DFT results

[PBE+D3(BJ)] ordered SnS1.5Se0.5 [Cm, No. 8], ε_biax = +2.4% in the (100) plane: atomic volume = 24.0 A^3/atom
[PBE+D3(BJ)] zinc-blende InP [F-43m]: atomic volume = 25.8 A^3/atom; vs observed: volume = 25.27 Å³/atom (diffraction)
[DFT (r2SCAN)] PbTeO3 [P21/m], -2% uniaxial strain along [010]: atomic volume = 17.6 A^3/atom; vs observed: unstrained PbTeO3 (C2/c): volume = 17.79 Å³/atom (diffraction)
[DFT (PBEsol)] In2Ga4As5Sb [P3m1]: atomic volume = 25.6 A^3/atom
[DFT (PBEsol)] barium strontium nickel oxide BaSrNiO3 [Imm2, No. 44]: atomic volume = 15.2 A^3/atom
[revTPSS] YGa2 [P6/mmm]: atomic volume = 20.3 A^3/atom; vs observed: volume = 21.05 Å³/atom (diffraction)
[DFT (PBE)] MgIn2GeO6 [P-6m2, No. 187]: atomic volume = 12.3 A^3/atom
[MACE-MPA-0 (machine-learned potential)] eta-AuSn4 [Ccce, No. 68]: atomic volume = 26.2 A^3/atom; vs observed: AuSn4 (Aea2): volume = 24.84 Å³/atom (diffraction)
[PET-OMAD-S+D3(BJ) (machine-learned potential)] LiBr [P63/mmc], -1% biaxial strain in the (10-10) plane: atomic volume = 18.3 A^3/atom; vs observed: unstrained LiBr (Fm-3m): volume = 20.81 Å³/atom (diffraction)
[DFT (PBEsol)] Ag3Au5 intermetallic [I4/mmm, No. 139]: atomic volume = 16.8 A^3/atom
[DFT (PBEsol)] CdZn3Se3Te [Cm, No. 8], -3.6% uniaxial strain parallel to [010]: atomic volume = 24.8 A^3/atom
[DFT (LDA)] PtNiGeSi [P2_1, No. 4], -2.25% uniaxial strain parallel to [100]: atomic volume = 13.6 A^3/atom